Calculations on orthorhombic BaSi (Cmcm) with PBEsol yield a volume per atom of 30.5 Å^3/atom. As measured, BaSi (Cmcm) has a volume of 30.97 Å³/atom (diffraction).
Calculations on tetragonal ZrTi2N2O (I4mm) with PBEsol yield a unit-cell parameter a of 3.092 angstrom, a c of 12.95 angstrom, a theoretical density of 6.198 g/cm3, a mean distance to the closest neighbouring atom of 2.102 angstrom, a minimum first-shell coordination distance d_min of O of 2.131 angstrom and a d_max from O to its first coordination shell of 2.273 angstrom.
With PBEsol, we obtain for orthorhombic Fe2Co3Ni3 (Fmmm) a net spin moment of 1.48 μ_B/atom.
With SCAN, we obtain for TiWSi4 (F222) (remark: doubtful: it includes the strain energy of another functional's geometry) a ΔH_f of -0.36 eV atom⁻¹.
With PBE, we obtain for tetragonal Pb2ZrSnO6 (P4mm) an average electron effective mass of 0.42 m0.
Calculations on Ir2Si (P63/mmc) (at 20 GPa) with LDA yield a DOS within ~0.2 eV of E_F of 0.438 states/eV per atom.
With PBEsol, we obtain for trigonal TaMo2CrN4 (P3m1) (remark: doubtful) a DOS within ~0.2 eV of E_F of 0.397 states/eV per atom.
Calculations on monoclinic CoNi3Si2 (P2_1/m) with PBE yield a DOS within ~0.4 eV of E_F of 0.510 states/eV per atom.
Calculations on cubic FeSi (Fm-3m) with AM05 (remark: not the ground state) yield a DOS within ~0.2 eV of E_F of 1.413 states/eV per atom, a mean Fermi velocity ⟨v_F⟩ of 2.469 10⁵ m/s, a spin polarisation in the vicinity of the Fermi level of -57.62 % and a highest spin magnetic moment among all atomic sites of 1.132 μB.
Calculations on trigonal AlWN2 (P-3m1) with PBEsol yield a ΔH_f of -0.78 eV atom⁻¹.
With PBE, we obtain for orthorhombic TbNiSn4 (Cmmm) a unit-cell parameter a of 4.413 angstrom, a length of lattice vector b of 28.73 angstrom and a c of 4.486 angstrom.
Calculations on trigonal MgCd4ZnS6 (P3m1) ((10-10) plane strained biaxially by +2.4%) with PBEsol yield an average electron effective mass of 0.15 m0.
Calculations on WSiC2 (I-42d) (+1% biaxial strain in the (001) plane) with MACE-MPA-0 (machine-learned potential) yield a strain energy per atom of 1.643 meV per atom and a mean in-plane stress (negative in compression) of 2.260 GPa.
Calculations on full-Heusler TaFe2Al (Fm-3m) with PET-OMat-S (machine-learned potential) (remark: without LO-TO splitting) yield a highest-frequency Γ mode without LO–TO splitting of 336 1/cm.
Calculations on GeSi3 (R3m) with PBE yield a volume per atom of 21.2 Å^3/atom.
Calculations on BaAl2SnO6 (I-42m) with r²SCAN yield a volume per atom of 10.9 Å^3/atom.